Calculated properties

| Compound | Space group | Case | Functional | Remark | Result | experiment |
|---|---|---|---|---|---|---|
| orthorhombic Na₄Mg₂Zn₂Sb₃As | #42 | - | HSE | - | enthalpy of formation -0.43 eV atom⁻¹ | - |
| trigonal Mg₂CdZn₃Te₆ | #156 | - | optB86b-vdW | - | hole effective mass (harmonic mean over directions) 0.317 mₑ | - |
| orthorhombic Sr₄SiGeO₈ | #22 | - | r²SCAN | - | mean atomic volume 15.6 Å3/atom | - |
| tetragonal Li₂AgSbS₄ | #121 | - | RPA@r2SCAN | - | enthalpy of formation -0.80 eV atom⁻¹ | - |
| LaHgHfAs3 | P21/m | - | GGA-PBEsol | - | mean atomic volume 22.3 Å3/atom | - |
| tetragonal Mg₂HgZn₂Se₅ | #119 | 1.5 GPa | r²SCAN | - | volume change -2.525 % | - |
| trigonal ZrHf₂S₂Se₄ | #156 | - | HSE06+D3(BJ) | - | calculated electronic band gap 0.88 eV | - |
| Ga2O3 | R-3 | at 6 GPa | GFN1-xTB (tight binding) | - | mean atomic volume 10.3 Å3/atom | Ga2O3 (C2/m) at ambient pressure: volume = 10.44 Å³/atom (273 K, diffraction) |
| TiPtAl2 | P4/mmm | - | PBEsol+DMFT | - | largest long-lived d-shell local moment in the paramagnetic state 0.174 μ_B; max. d-shell μ_inst 1.639 μ_B; quasiparticle mass enhancement factor m*/mb 1.142 | - |
| trigonal MgZn₅Te₆ | #156 | (10-10) biaxial strain, ε = +0.8% | r²SCAN | - | lowest q = 0 optical phonon frequency ν_opt (minus sign if imaginary) 24.06 cm-1; direction-averaged optical dielectric constant 7.270; isotropically averaged refractive index n(λ → ∞) 2.696 | - |
| orthorhombic tin dioxide (SnO₂) | #72 | - | r2SCAN+D3(BJ)-ATM | - | maximum zone-centre vibrational frequency of the computational cell 890.4 cm-1 | - |
| cubic Ba₄O₃ | #215 | - | HSE | - | lattice parameter a 6.050 angstrom; crystal density 4.479 g/cm^3; mean nearest-neighbor separation 2.564 angstrom; shortest Ba–neighbor distance in the first coordination shell 2.564 angstrom; distance from barium to the furthest atom in its first coordination sphere 2.564 angstrom | - |
| orthorhombic Mg₂CdSc₆Zn₃ | #65 | - | r²SCAN | - | mean atomic volume 20.6 Å3/atom | - |
| monoclinic barium calcium tungstate (Ba₂CaWO₆) | #12 | under uniaxial strain of +2% in the [001] direction | GGA-PBEsol | - | total (electronic + ionic) dielectric constant 28.1 | - |
| LiZn2InSe4 | I-42m | - | HISS | - | electron band mass 0.19 mₑ | - |
| GaAlN2 | P3m1 | - | SCAN | doubtful: it includes the strain energy of another functional's geometry | enthalpy of formation -1.09 eV atom⁻¹ | - |